Crystal	Symmetry	System	measured	Method	Remark	Result
RuCo4Si10	I4/mmm, no. 139	+2% biaxial strain in the (001) plane, other dimensions held	-	DFT (PBE)	-	mean NN distance 2.357 Å; shortest center-to-vertex distance in the Si coordination polyhedron 2.344 Å; longest Si–neighbour distance in the first coordination sphere 2.724 Å
Au3InSn4	P-3m1	-	-	LAK	-	DOS near EF (about ±0.4 eV) 0.377 states/eV per atom
Ba2ScNbO6	Pmm2, no. 25	-	-	DFT (PBEsol)	-	ΔHf -3.22 eV/atom
Pr4RuFe3Si4	P-4m2	-	-	DFT (PBE)	-	ΔHf -0.60 eV/atom
calcite (CaCO3)	-	+1.5% shear strain between [1-100] and [0001]	-	WC	doubtful	CBM effective mass 2.13 mₑ
Ba2CaPb3O9	P-3m1, no. 164	-	-	DFT (r2SCAN)	-	ρ 7.740 g/cc; mean NN distance 2.290 Å; unit-cell edge length a 6.030 Å; unit-cell edge length c 7.360 Å; average nearest-neighbor distance at the 6-coordinate Pb site 2.131 Å
Ba2TiSnO6	P4/mmm, no. 123	+3% uniaxial strain along [100]	-	DFT (PBEsol)	-	CBM effective mass 0.39 mₑ
TiZrO4	P-4m2, no. 115	-	TiZrO4 (alloy, Pbcn): band gap 3.65 eV (diffuse reflectance at room temperature)	GW (G₀W₀@LDA)	-	theoretical minimum direct band gap 3.918 eV
HfTi3O8	Cm, no. 8	-2.4% biaxial strain in the (001) plane	-	DFT (PBEsol)	doubtful	E(ε) − E(0) 16.50 meV per atom
Na3CrP2O8	C2/c, no. 15	-	-	DFT (r2SCAN)	-	highest spin moment of any atom 2.870 μB
Ni3Cd3S4	Pm, no. 6	-	-	DFT (PBEsol)	-	ΔHf -0.35 eV/atom
Zr2CoNiIn	Cmmm, no. 65	-0.75% biaxial strain in the (001) plane	-	DFT (PBEsol)	-	unit-cell edge length a 9.993 Å; b 10.09 Å; unit-cell edge length c 3.267 Å; ρ 8.370 g/cc; mean NN distance 2.613 Å; shortest center-to-vertex distance in the Zr coordination polyhedron 2.579 Å